{"formula": "ZrTi2N3", "sg": "P-3m1, trigonal", "case": "-1.5% biaxial strain in the (0001) plane", "xc": "PET-MAD-S 1.6 (machine-learned potential)", "volume per atom [Å³ per atom]": 10.2}
{"formula": "VNbSi4", "sg": "C2/m, monoclinic", "xc": "DFT (r2SCAN)", "volumetric mass density [g/cm^3]": 5.195, "⟨dNN⟩ [Å]": 2.580, "lattice parameter a [Å]": 8.593, "cell length b [Å]": 3.207, "cell parameter along the c axis [Å]": 6.398, "conventional unit cell angle β [°]": 111.7}
{"formula": "ordered Ti0.5Hf0.5C", "sg": "R3m, rhombohedral", "xc": "DFT (PBE)", "volumetric mass density [g/cm^3]": 7.069, "⟨dNN⟩ [Å]": 2.078, "lattice parameter a [Å]": 3.472, "cell parameter along the c axis [Å]": 16.91, "avg. NN distance at the Hf site (4 neighbors) [Å]": 2.164}
{"formula": "hcp Y", "sg": "P63/mmc", "xc": "DFT (PBE)", "remark": "without LO-TO splitting", "highest Γ-point phonon frequency [cm^-1]": 150}
{"formula": "Mg2SnSiO6", "sg": "R3, rhombohedral", "case": "+1.2% uniaxial strain along [0001]", "xc": "DFT (PBE)", "remark": "without LO-TO splitting", "highest Γ-point phonon frequency [cm^-1]": 669}
{"formula": "Bi2RuFeO6", "sg": "R3, rhombohedral", "case": "+1% biaxial strain in the (0001) plane", "xc": "MACE-MPA-0 (machine-learned potential)", "remark": "doubtful: the reference from which the result counts may be unsound", "strain energy Es [meV/atom]": -1.974}
{"formula": "La2NiAlO6", "sg": "C2/m, monoclinic", "xc": "RPBE", "calculated band-gap energy [eV]": 0.21}
{"formula": "ordered InP0.5Sb0.5", "sg": "P-4m2, tetragonal", "xc": "mBJ", "calculated lowest direct bandgap [eV]": 0.432}
{"formula": "GeSc4Te7", "sg": "P-3m1, trigonal", "xc": "DFT (LDA)", "directional harmonic mean hole mass ⟨1/mh*⟩⁻¹ [m₀]": 0.393}
{"formula": "Li8HfO6", "sg": "R-3, rhombohedral", "xc": "DFT (PBEsol)", "calculated lowest direct bandgap [eV]": 5.671}
{"formula": "Sr2Cu2SiGe", "sg": "Pmm2, orthorhombic", "xc": "DFT (PBEsol)", "volume per atom [Å³ per atom]": 22.4}
{"formula": "BN", "sg": "P-6m2", "xc": "GW (G0W0@PBE)", "calculated lowest direct bandgap [eV]": 6.125, "experiment": "BN (hexagonal (layered), P63/mmc): smallest direct gap 6.42 eV (film, 300 K, photocurrent excitation spectroscopy)"}
{"formula": "ordered In0.5Al0.5Sb", "sg": "P3m1, trigonal", "xc": "MS2", "remark": "doubtful: it includes the strain energy of another functional's geometry", "ΔHf [eV/atom]": -0.13}
{"formula": "Na2TeO3", "sg": "Pma2, orthorhombic", "case": "+1.5% uniaxial strain along [100], other dimensions held", "xc": "RPBE", "remark": "doubtful: it includes the strain energy of another functional's geometry", "strain energy Es [meV/atom]": -6.357}
{"formula": "hcp Ni", "sg": "P63/mmc", "xc": "SevenNet-l3i5 (machine-learned potential)", "volume per atom [Å³ per atom]": 10.8, "experiment": "Ni (Fm-3m): volume 10.94 Å³/atom (293 K, diffraction)"}
{"formula": "beta-NiAl", "xc": "AM05", "K0 [GPa]": 174, "experiment": "bulk modulus 166 GPa"}
{"formula": "HfTaSi2O8", "sg": "C2/m, monoclinic", "case": "-1.5% biaxial strain in the (100) plane", "xc": "r²SCAN+D3(BJ)", "lattice parameter a [Å]": 14.78, "cell length b [Å]": 2.861, "cell parameter along the c axis [Å]": 6.822, "volumetric mass density [g/cm^3]": 6.258, "⟨dNN⟩ [Å]": 1.759, "shortest Ta nearest-neighbour distance [Å]": 1.953}
{"formula": "ScP2S4I", "sg": "P4/mmm, tetragonal", "xc": "r²SCAN+rVV10", "remark": "doubtful: it includes the strain energy of another functional's geometry", "ΔHf [eV/atom]": -0.57}
{"formula": "B6N5As", "sg": "R32", "xc": "GFN1-xTB (tight binding)", "remark": "without LO-TO splitting", "highest Γ-point phonon frequency [cm^-1]": 1385}
{"formula": "TlGaSeTe", "sg": "P-3m1, trigonal", "xc": "r²SCAN+D3(BJ)", "ΔHf [eV/atom]": -0.29}
{"formula": "Ta6HfSiC4", "sg": "P-6m2, hexagonal", "xc": "MACE-MPA-0 (machine-learned potential)", "volume per atom [Å³ per atom]": 13.5}
{"formula": "Tl3NbSe4", "sg": "I-43m, cubic", "xc": "HSE06@PBE", "calculated band-gap energy [eV]": 2.85}
{"formula": "MnFeCo", "sg": "P3m1, trigonal", "xc": "DFT (PBEsol)", "volume per atom [Å³ per atom]": 10.1}
{"formula": "Al2NP", "sg": "P-6m2", "xc": "optB88-vdW", "calculated lowest direct bandgap [eV]": 0.917}